First-principles data

When Ga5AlN6 [Cm] is calculated with GFN1-xTB (tight binding), the lowest optical phonon at the zone centre (negative if imaginary) is 96.74 cm⁻¹.
We ran LDA on RhCuAl$_4$ [I422, tetragonal] (remark: doubtful) and found that its density of states within about 0.2 eV of the Fermi level is 0.366 states/eV per atom.
When ordered In$_{0.5}$Ga$_{0.25}$Al$_{0.25}$Sb [Pmm2, orthorhombic] is calculated with PBE, the volume is 33.2 Å³/atom.
When ordered Ge$_{0.625}$Si$_{0.375}$ [R3m, rhombohedral] is calculated with LDA (remark: doubtful: the gap is so narrow that the bands may be inverted), the hole mass (harmonic mean over directions) is 0.108 m_e.
When SiC (phase not stated) is measured, the bulk modulus is 220 GPa (approximate). When SiC [P3m1, trigonal] is calculated with EDIP (force field), the bulk modulus is 226 GPa.
When HfWSi$_4$ [P2/c, monoclinic] is calculated with MACE-MPA-0 (machine-learned potential), the volume is 14.7 Å³/atom.
When Ba$_2$GaVO$_6$ [Pmm2, orthorhombic] is calculated with PBE, the lattice constant a is 3.912 Å, the lattice constant b is 8.047 Å, the lattice constant c is 4.172 Å, the density is 6.213 g/cm³ and the mean distance to the nearest neighbour is 2.044 Å.
We ran PET-OMat-S (machine-learned potential) on CoCu$_2$ [I4/mmm, tetragonal] (remark: without LO-TO splitting) and found that its highest zone-center phonon frequency is 241 cm-1.
When LiHS [Pmc21] (-1% uniaxial strain along [010]) is calculated with PBE+D3(BJ), the energy relative to the unstrained cell is 0.297 meV/atom and the uniaxial stress, positive in tension is -0.492 GPa.
When ordered Mg$_{0.5}$Zn$_{0.5}$O [Cm, monoclinic] is calculated with PBE+D3(BJ), the hole mass (harmonic mean over directions) is 0.869 m_e.
We ran LDA on ReMo$_3$S$_8$ [Imm2, orthorhombic] and found that its volume is 16.7 Å³/atom.
We ran LDA on SnReS$_4$ [P-6m2, hexagonal] and found that its density of states within about 0.2 eV of the Fermi level is 0.390 states/eV per atom.
When ordered InP$_{0.25}$As$_{0.75}$ [P3m1, trigonal] is calculated with PBE (remark: doubtful), the shear modulus (Hill average) is 22.69 GPa, the Young's modulus (Hill average) is 59.22 GPa, the elastic constant C11 is 80.98 GPa, the elastic constant C12 is 42.77 GPa, the elastic constant C13 is 26.32 GPa and the elastic constant C33 is 102.6 GPa.
When PtNi$_6$Al [P4/mmm, tetragonal] is calculated with PBEsol, the computed band gap is 0.00 eV.
We ran PBEsol on SiGeN$_2$O [P2$_1$, monoclinic] ((100) biaxial strain, ε = +1%) and found that its static dielectric constant is 6.8.
We ran PET-OMat-S (machine-learned potential) on ordered Mg$_{0.5}$Zn$_{0.5}$TeO$_4$ [P2, monoclinic] (remark: without LO-TO splitting) and found that its highest zone-center phonon frequency is 754 cm-1.
Experimentally, GaSe (P63/mmc) has a hole mass of 0.2 m_e (hexagonal, along c). When β-GaSe [P6$_3$/mmc, hexagonal] is calculated with PBEsol+D3(BJ), the hole mass (harmonic mean over directions) is 0.191 m_e.
We ran PET-OMAD-S (machine-learned potential) on GaY$_2$BN$_4$ [P3m1, trigonal] (remark: without LO-TO splitting) and found that its highest zone-center phonon frequency is 1146 cm-1.
When FeB-type TiSi (uniaxial ε_[100] = -3%, ε$_⊥$ = 0) is calculated with LDA, the mean distance to the nearest neighbour is 2.440 Å, the shortest distance from Ti to its first shell of neighbours is 2.511 Å and the longest distance from Ti to its first shell of neighbours is 2.681 Å.
We ran MACE-MPA-0 (machine-learned potential) on NdGaGe [P-6m2, hexagonal] (remark: not the ground state; without LO-TO splitting) and found that its highest zone-center phonon frequency is 251 cm-1.
When Mg$_3$Se$_2$S [Imm2, orthorhombic] is calculated with LDA, the volume is 24.7 Å³/atom.
In the lab, LaFeO3 (Pnma) shows a volume of 12.14 Å³/atom (275 K, diffraction). We ran PBEsol on LaFeO3 [R-3c] (started as R3c) and found that its volume is 11.2 Å³/atom.
When MoVS$_2$Te$_2$ [P3m1, trigonal] is calculated with PBE+D3(BJ), the density of states within about 0.2 eV of the Fermi level is 0.291 states/eV per atom, the spin polarisation near the Fermi level is -55.85 % and the largest spin moment on one atom is 0.593 μB.
We ran PBEsol on YScTi2O6 [P-3m1] (on the lattice of YScAl2O6) and found that its net magnetic moment is 0.08 μB/atom.